Calculated properties

HfTiVN3 (#107), (001) plane strained biaxially by +0.5% by DFT (PBEsol) -> strain perpendicular to the (001) plane -0.237 %
AlAsO4 (#82), -3% [001] uniaxial strain, lateral dimensions fixed by GW (G0W0 from PBE) -> calculated band-gap energy 7.69 eV
CuZn2Te3 (#156), at 2 gigapascals by DFT (PBE) -> unit cell dimension a 4.235 Å, lattice parameter c 10.40 Å, crystal density 5.934 g/cm³, avg. NN distance r_NN 2.586 Å
Ag6CTe (#187) by TPSS -> average DOS within approximately ±0.2 eV of the Fermi level 0.269 states/eV per atom
ordered KBa1.5Sr1.5 (#160) by SevenNet-0 (machine-learned potential) -> bulk modulus K 16 GPa
GaP, same cell size and shape as AlP by DFT (PBE) (remark: without LO-TO splitting) -> top zone-centre optical mode 343 cm⁻¹ [experiment: unstrained GaP (zinc blende, F-43m): highest zone-centre phonon 367 cm⁻¹ (Raman spectroscopy)]
GaAl7P8 (Pm), -2% uniaxial strain along [010] by optB88-vdW -> electron band mass 0.34 m_0
ordered Ti0.5Zr0.5S2 (#156), +1.5% [11-20] uniaxial strain, lateral dimensions fixed by PET-MAD-S 1.6+D3(BJ) (machine-learned potential) (remark: without LO-TO splitting) -> top zone-centre optical mode 375 cm⁻¹
ordered Mo0.25W0.75 (#225), (001) plane strained biaxially by +2% by DFT (PBEsol) -> cell volume per atom 16.0 Å³ per atom
HgZnSeTe (#160), (10-10) plane strained biaxially by -1% by DFT (r2SCAN) -> lattice parameter c 21.00 Å, crystal density 6.844 g/cm³, avg. NN distance r_NN 2.546 Å, min. Se–1NN distance 2.429 Å, maximum first-shell bond length around selenium 2.682 Å, strain perpendicular to the (10-10) plane 0.965 %
Pb6PAs3 (R-3m) by DFT (PBEsol) -> softest optical mode frequency at q = 0 (negative if unstable) 17.95 cm⁻¹
NiB (Cmcm) by r2SCAN+rVV10 -> cell volume per atom 7.8 Å³ per atom [experiment: volume 8.02 Å³/atom (diffraction)]